First-principles data

r²SCAN run on cubic ZrOS finished: V/N = 15.6 Å^3/atom [measured: volume = 15.40 Å³/atom (diffraction)]
GGA-PBE run on CuAuGe2 [P-3m1] finished: calculated bandgap energy = 0.00 eV